Formula; Space group; System; Functional; Remark; Result; experimental value
Mg5 S3 Se2; Cm, no. 8; -; HSE06; -; average nearest-neighbor distance around Mg (CN = 4) 2.503 Å; -
In1 Sb1 Te4; C2/m, no. 12; -; TM; doubtful: it includes the strain energy of another functional's geometry; formation enthalpy -0.10 eV/atom; -
Li2 O4 Pd3; Immm, no. 71; -; PBEsol; -; V/N 10.9 Å3/atom; -
Li2Ca4PNSe2; I4/mmm; -; vdW-DF; doubtful: the cell and its end members may not have kept one structure; energy relative to the composition-weighted average of LiCa₂NSe and LiCa₂PSe in their P4/mmm forms -18.16 meV atom⁻¹; -
MoPdGa; P-6m2; -; r2SCAN; -; "calculated density 10.08 g/cm^3; average nearest-neighbor distance ⟨dNN⟩ 2.587 Å; a 4.326 Å; lattice constant c 2.766 Å; mean distance d_avg of the 14 nearest atoms from the Mo site 2.842 Å"; -
cubic CaSiO₃ perovskite; -; -; HSE06; without LO-TO splitting; highest optical phonon frequency at Γ 741 cm^-1; -
Cu2 Pd1 Zn4; I4/mmm, no. 139; using the Ir₂PdZn₄ cell parameters; HSE06; -; N(E) within ~0.2 eV of EF 0.272 states/eV per atom; -
Ca1 In6 Mg1 Sc4; C2/m, no. 12; -; vdW-DF3-opt1; -; N(E) within ~0.4 eV of EF 0.710 states/eV per atom; -
Au1 F6 N1 O2; P2/m, no. 10; -; rVV10; without LO-TO splitting; highest optical phonon frequency at Γ 2308 cm^-1; -
Pd2Ag3; R-3m; -; r²SCAN+rVV10; -; calculated energy band gap 0.00 eV; -
Pb4 S3 Se2 Sr1; Immm, no. 71; -; evGW0@PBEsol; -; calculated energy band gap 1.30 eV; -
In1 Sb1 Sn1; F4̄3m, no. 216; using the AgSnSb cell parameters; HISS+SOC; -; "N(E) within ~0.2 eV of EF 0.489 states/eV per atom; ⟨vF⟩ 12.80 10⁵ m/s"; -
Li2 W3; I4/mmm, no. 139; -; r²SCAN+D3(BJ); -; V/N 15.2 Å3/atom; -
vacancy-ordered double perovskite Cs₂TeI₆; -; -; r²SCAN50; -; calculated energy band gap 3.76 eV; optical gap 1.59 eV (UV-vis reflectance)
I4 In2 Sr1; C2/m, no. 12; (010) plane strained biaxially by -1.6%; HSE06; -; calculated energy band gap 2.70 eV; -
Zr2Nb; I4/mmm; -; BEEF-vdW; -; V/N 21.3 Å3/atom; -